Calculated properties

| formula | space group | case | method | remark | result | measured |
|---|---|---|---|---|---|---|
| La2FeSiO6 | P4/mmm | - | PBEsol | - | calculated bandgap energy 0.00 eV | - |
| Mg3ZnO4 | P4/mmm | -3% uniaxial strain along [001] | HSE06@PBE | - | calculated minimum direct band gap 5.812 eV | - |
| orthorhombic perovskite magnesium metagermanate | - | (001) biaxial strain, ε = +0.5% | PBEsol | without LO-TO splitting | highest phonon wavenumber at q = 0 (without LO–TO splitting) 733 cm^-1 | unstrained MgGeO3 (R-3): highest zone-centre phonon 722 cm⁻¹ (powder, Raman and infrared spectroscopy) |
| InS | - | sheet | PBEsol | - | VBM depth below vacuum 6.40 eV | - |
| Ge5C3 | Amm2 | under an applied pressure of 5 GPa | PBE | doubtful | unit-cell edge length a 3.281 Å; unit-cell parameter c 10.25 Å | - |
| TiWO5 | Pm | -2.4% uniaxial strain parallel to [001] | PET-MAD-S 1.6 (machine-learned potential) | - | volume per atom 11.8 Å^3/atom | - |
| double perovskite cesium silver indium bromide | - | - | PBE0 | - | calculated bandgap energy 1.88 eV | optical gap 2.36 eV (powder, diffuse reflectance) |
| AgCrS2 (silver chromium disulfide) | R3m | -0.75% uniaxial strain parallel to [1-100] | PBEsol | doubtful | m_h* (harmonic average over directions) 0.830 m₀ | - |
| K3ClI2 | P-3m1 | - | PBE0 | - | calculated minimum direct band gap 5.507 eV | - |
| wurtzite cadmium sulfide | P63mc | -1% uniaxial strain parallel to [11-20] | Stillinger-Weber (force field) | - | strain energy E_s 0.827 meV atom⁻¹; tension-positive uniaxial stress -1.070 GPa | - |
| PbZnSe2 | P-6m2 | - | MACE-MPA-0 (machine-learned potential) | doubtful: it includes the strain energy of another functional's geometry | formation energy -0.43 eV per atom | - |
| CoPt3GeSi3 | Pm | (010) biaxial strain, ε = +2% | WC | - | calculated bandgap energy 0.00 eV | - |
| bilayer Ruddlesden-Popper Sr3Mo2O7 | - | - | r2SCAN | - | density of states within about 0.4 eV of the Fermi energy 0.356 states/eV per atom | - |
| LuScTa2O8 | C2 | -2% biaxial strain in the (001) plane | PBE | - | maximum first-shell O–neighbour separation r_max 1.976 Å; lattice strain Δd/d_0 of the (001) planes 1.926 % | - |
| KSrHfBiO6 | F-43m | +1.5% biaxial strain parallel to (111), zero out-of-plane strain | PBE | - | strain energy E_s 5.711 meV atom⁻¹; mean in-plane stress (negative in compression) 4.398 GPa | - |
| CuF (copper(I) fluoride) | F-43m | - | PBEsol | - | volume per atom 13.6 Å^3/atom | - |
| CdCl2-type nickel chloride | R-3m | - | LDA (VWN)+U | - | net magnetization 0.67 μ_B/atom | - |
| Cu2ZrP2 | P-3m1 | (0001) biaxial strain, ε = -0.8% | PBEsol | - | lattice strain Δd/d_0 of the (0001) planes 0.620 % | - |
| VSe2 (vanadium diselenide) | P-3m1 | (0001) biaxial strain, ε = +1.5% | LDA | - | density of states within about 0.4 eV of the Fermi energy 0.678 states/eV per atom; maximum local spin moment 0.485 Bohr magnetons | - |
| Pb3SO6 | Cmcm | - | rev-vdW-DF2 | - | unit-cell edge length a 10.33 Å; b 11.79 Å; unit-cell parameter c 5.943 Å; volumetric mass density 6.877 g/cm3; average nearest-neighbor distance ⟨d_NN⟩ 1.893 Å | Pb3SO6 (β, monoclinic, P21/m): density 7.6 g/cm³ |
| CSi5 | P3m1 | - | GFN1-xTB (tight binding) | - | VRH shear modulus G 44.20 GPa; Hill Young's modulus E_H 114.3 GPa; c11 137.2 GPa; c12 69.83 GPa; c13 51.60 GPa; c33 215.3 GPa | - |
| rutile NiF2 | P42/mnm | +0.8% uniaxial strain along [110] | PBEsol | - | avg. transverse strain ε_T -0.169 % | - |
| MnFe2Ir4Ni5 | Pmmm | - | PBEsol | - | net magnetization 0.94 μ_B/atom | - |
| VWSe4 | - | sheet | PBEsol | - | vacuum work function 5.38 eV | - |